Computed values

Q: What does HSE06 give for scheelite-type SrMoO4 in I41/a?
A: The calculated direct gap E_g^dir is 5.41 eV, the calculated E_g (with SOC) is 5.41 eV, the theoretical density is 4.65 g/cm³ and the signed distance to the hull of all other phases (positive above) is -267 meV atom⁻¹.
As measured, it has a density of 4.662 g/cm³ (scheelite).

Q: What does HSE06 give for the lutetium titanium oxide Lu2TiO5 in Cmcm, no. 63?
A: The calculated direct gap E_g^dir is 4.95 eV, the calculated E_g (with SOC) is 4.85 eV, the theoretical density is 7.14 g/cm³ and the signed distance to the hull of all other phases (positive above) is 61 meV atom⁻¹.

Task: estimate the HSE06 result for CaMg2Ga2N4 in P42/m.
Answer: calculated direct gap E_g^dir 2.70 eV, theoretical density 4.22 g/cm³ and signed distance to the hull of all other phases (positive above) 12 meV atom⁻¹

Task: estimate the HSE06+D3 result for Ba2OTe in P4/nmm, no. 129.
Answer: calculated direct gap E_g^dir 2.53 eV, theoretical density 5.71 g/cm³ and signed distance to the hull of all other phases (positive above) -42 meV atom⁻¹
In experiments on Ba2OTe (P4/nmm), the optical gap is 2.93 eV (for light polarised perpendicular to c, at an unstated temperature, by optical absorption, on a thin flake of a single crystal).

Q: What does r2SCAN+U give for spinel Cu2GeO4 in I4_1/amd, no. 141?
A: The calculated direct gap E_g^dir is 2.36 eV and the calculated E_g (with SOC) is 2.35 eV.

Task: estimate the HSE06 result for RuPSe in P2_1/c, no. 14.
Answer: calculated direct gap E_g^dir 1.49 eV

Q: What does HSE06 give for the rubidium silver chromium chloride Rb2AgCrCl6 in P-3m1, no. 164?
A: The calculated direct gap E_g^dir is 3.28 eV.

Task: estimate the HSE06 result for HgCdPCl in Pmma, no. 51.
Answer: calculated direct gap E_g^dir 2.60 eV

Task: estimate the HSE06 result for Bi2MnSe4 in C2/m.
Answer: calculated direct gap E_g^dir 1.80 eV and calculated E_g (with SOC) 1.08 eV

Task: estimate the HSE06 result for PbSnTeSe in R3m.
Answer: calculated direct gap E_g^dir 0.41 eV and calculated E_g (with SOC) 0.00 eV

Task: estimate the r2SCAN+U result for the yttrium scandium vanadium oxide YScV2O8 in I-4m2, no. 119.
Answer: calculated direct gap E_g^dir 3.18 eV and calculated E_g (with SOC) 3.18 eV

Q: What does HSE06 give for the calcium beryllium telluride CaBe2Te3 in Cc, no. 9?
A: The calculated direct gap E_g^dir is 2.96 eV, the calculated E_g (with SOC) is 2.36 eV, the theoretical density is 4.60 g/cm³ and the signed distance to the hull of all other phases (positive above) is 171 meV atom⁻¹.

Task: estimate the HSE06 result for the lithium titanium niobium oxide Li2Ti7Nb6O30 in P3, no. 143.
Answer: calculated direct gap E_g^dir 3.93 eV, calculated E_g (with SOC) 3.92 eV, theoretical density 4.35 g/cm³ and signed distance to the hull of all other phases (positive above) 59 meV atom⁻¹

Q: What does HSE06+D3 give for Pb2Sb2Te5 in P-3m1, no. 164?
A: The calculated direct gap E_g^dir is 0.48 eV, the theoretical density is 7.66 g/cm³ and the signed distance to the hull of all other phases (positive above) is 13 meV atom⁻¹.

Task: estimate the HSE06 result for Ag2HgSiS4 in I-42m.
Answer: calculated direct gap E_g^dir 1.73 eV

Q: What does r2SCANh give for Ta2O5 in Pmmn?
A: The calculated direct gap E_g^dir is 4.36 eV, the calculated E_g (with SOC) is 3.70 eV, the theoretical density is 7.64 g/cm³ and the signed distance to the hull of all other phases (positive above) is 12 meV atom⁻¹.
Measurements on Ta2O5 (Amm2) find a band gap of 4.0 eV (powder, diffuse reflectance). Measurements on Ta2O5 (phase not stated) find a density of 8.2 g/cm³ (printed as specific gravity).

Q: What does HSE06 give for ZnN4H8Cl2 in C2/m?
A: The calculated direct gap E_g^dir is 6.57 eV.

Q: What does HSEsol give for Ge(TeO3)2 in P2_1/c, no. 14?
A: The calculated direct gap E_g^dir is 5.46 eV, the calculated E_g (with SOC) is 5.29 eV, the theoretical density is 5.30 g/cm³ and the signed distance to the hull of all other phases (positive above) is -4 meV atom⁻¹.

Task: estimate the HSE06 result for the yttrium beryllium oxide Y2BeO4 in Pnma, no. 62.
Answer: calculated direct gap E_g^dir 5.77 eV

Task: estimate the HSE06 result for rock salt strontium monotelluride in Fm-3m, no. 225.
Answer: calculated direct gap E_g^dir 3.29 eV
Measurements on it find a smallest direct gap of 3.6 eV (optical spectroscopy).

Task: estimate the HSE06 result for AgCd2AlSe2S2 in Cm.
Answer: calculated direct gap E_g^dir 1.57 eV

Q: What does HSE06 give for lithium metavanadate in R-3, no. 148?
A: The calculated direct gap E_g^dir is 4.10 eV.
In the lab, LiVO3 (C2/c) shows a band gap of 3.1 eV (powder, 295 K, diffuse reflectance).

Q: What does HSE06 give for chalcopyrite LiInTe2 in I-42d?
A: The calculated direct gap E_g^dir is 2.30 eV.
As measured, it has a band gap of 1.5 eV (tetragonal, direct).

Q: What does HSE06 give for MgIn2N2 in R-3m?
A: The calculated direct gap E_g^dir is 1.19 eV.